Simulation summary

Calculations on silver thiophosphate (P$\bar{4}$3m) with hybrid DFT (HSE06) yield a calculated band gap E$_{g}$ of 1.11 eV. When Ag3PS4 (Pmn21) is measured, the band gap is 2.43 eV (powder, diffuse reflectance). Calculations on MgCdHg$_{2}$Te$_{4}$ (P4mm) with DFT (r2SCAN) yield a cell volume per atom of 28.1 Å3/atom. Calculations on NiAuAl4 (P3m1) with PET-OMat-S (machine-learned potential) (remark: without LO-TO splitting) yield a highest-frequency Γ mode without LO–TO splitting of 350 cm⁻¹. With DFT (r2SCAN), we obtain for HfZrPt$_{2}$Pd$_{4}$ (P4/mmm) (biaxial ε$_{∥}$ = -1.6%, (110) plane) an ε$_{⊥}$ (normal to the (110) plane) of 1.615 %. With PET-MAD-S 1.6+D3(BJ) (machine-learned potential), we obtain for C$_{16}$H$_{11}$ClO (P1) (biaxial ε$_{∥}$ = +0.5%, (001) plane) a cell volume per atom of 10.2 Å3/atom. Experiment gives unstrained C16H11ClO (P1) a volume of 10.22 Å³/atom (100 K, diffraction). Calculations on IrWO$_{4}$ (I4$_{1}$md) with DFT (r2SCAN) yield a cell length a of 6.522 Å, a length of lattice vector c of 6.315 Å, a density of 10.88 g/cc, an average distance from each atom to its closest neighbor of 1.963 Å, a shortest Ir–neighbor distance in the first coordination shell of 2.021 Å and a first-shell Ir bond distance (max.) of 2.072 Å. Calculations on zinc metagermanate (Amm2) with DFT-PBEsol yield a cell length a of 3.014 Å, a unit-cell parameter b of 5.569 Å, a length of lattice vector c of 8.519 Å, a density of 4.321 g/cc and an average distance from each atom to its closest neighbor of 1.804 Å. With HSE06+D3(BJ), we obtain for VB$_{2}$F$_{8}$ (C2/m) (remark: doubtful: the cells may be in different spin or electronic states, so their differences needn't come from the stated change) a calculated band gap E$_{g}$ of 5.10 eV. With DFT (LDA), we obtain for Ga$_{4}$P$_{3}$Bi (I$\bar{4}$2m) a cell volume per atom of 22.2 Å3/atom. With PET-OMat-S (machine-learned potential), we obtain for MoCoGaC (P$\bar{6}$m2) a Voigt–Reuss–Hill shear modulus of 84.79 GPa, a Young's modulus (Voigt–Reuss–Hill average) of 220.2 GPa, a relative energy E$_{rel}$ (reference: P$\bar{3}$m1 structure) of 3.24 meV/atom, a Poisson's ratio (Voigt–Reuss–Hill average) of 0.298, a polycrystalline P-wave velocity of 6.013 km/s and a polycrystalline transverse sound velocity of 3.225 km/s. Calculations on Mo$_{2}$Co$_{2}$Al (Immm) (using the Ti$_{2}$Co$_{2}$Al cell parameters) with DFT-PBEsol yield a D(E) averaged from about 0.2 eV below to about 0.2 eV above E$_{F}$ of 1.022 states/eV per atom. With hybrid DFT (HSE06), we obtain for La$_{2}$Rh$_{4}$FeSb$_{3}$ (P$\bar{4}$m2) a net magnetization of 0.28 μB per atom. Calculations on TaNbW$_{2}$Co$_{8}$ (P3m1) with PBEsol+DMFT yield a calculated band gap E$_{g}$ of 0.00 eV. With DFT (r2SCAN), we obtain for Ti$_{4}$CoAl$_{3}$ (Cm) a cell length a of 10.53 Å, a unit-cell parameter b of 3.022 Å, a length of lattice vector c of 9.084 Å, a density of 4.483 g/cc, an average distance from each atom to its closest neighbor of 2.610 Å and a conventional unit cell angle β of 121.9 deg. Calculations on Ba$_{3}$Ta$_{2}$O$_{3}$S$_{4}$ (P6$_{3}$) with CHGNet 0.3.0 (machine-learned potential) yield a cell volume per atom of 24.1 Å3/atom. Calculations on TiCoBi (F$\bar{4}$3m) with DFT-PBEsol yield a heat of formation of -0.36 eV/atom.